compound; symmetry; system; theory; remark; highest Γ-point phonon frequency [cm⁻¹]; lab value
AsGaIn4Sb4; No. 44; under an applied pressure of 4.5 GPa; r2SCAN; without LO-TO splitting; 227; -
Cl6HgNa2Pb; No. 146; +0.75% strain applied along the [1-100] axis; r2SCAN; without LO-TO splitting; 239; -
CoCrN2; No. 186; -; PBEsol; without LO-TO splitting; 852; -
CaHe2TiF6; Fm-3m; -; PBEsol; without LO-TO splitting; 637; -
OZn; -; biaxially strained by +0.8% in the (11-20) plane; PBEsol; without LO-TO splitting; 532; OZn (P63mc): highest zone-centre phonon 552 cm⁻¹ (the silent B1 mode, at 10 K, by inelastic neutron scattering, on a single crystal)
La4PbRh4Si3; No. 107; -; HSE06; without LO-TO splitting; 347; -
Au4BrClRb6; No. 139; lattice parameters set to Cs6Au4BrCl values; PBEsol; without LO-TO splitting; 96; -
RbMg4Sb3; P4/mmm; at 2 GPa; BLYP; without LO-TO splitting; 275; -
RbTlHfF6; P312; -; r2SCAN; without LO-TO splitting; 575; -
BaAl2Si2O8; P-3; -; PBEsol; without LO-TO splitting; 1158; -
Co2MnTa2V; No. 12; -; PET-OMat-S (machine-learned potential); without LO-TO splitting; 340; -
AgInSe2; No. 166; +1.5% uniaxial deformation along [1-100], cell otherwise fixed; PBEsol; without LO-TO splitting; 160; unstrained AgInSe2 (I-42d): highest zone-centre phonon 219 cm⁻¹ (single crystal, polarised far-infrared reflectivity at room temperature)
Ba2CaGeTe4; No. 10; -; SevenNet-l3i5 (machine-learned potential); without LO-TO splitting; 158; -
Ge3SiTa4Ti4; No. 38; lattice parameters set to Zr4Ta4SiGe3 values; MACE-MPA-0 (machine-learned potential); without LO-TO splitting; 284; -
Co2N; Pnnm; +0.8% biaxial strain in the (001) plane; r2SCAN; without LO-TO splitting; 605; -
BiF5N2; No. 71; -; HSE06+D3(BJ); "doubtful: the differences between the cells may be largely numerical noise or rounding; without LO-TO splitting"; 2481; -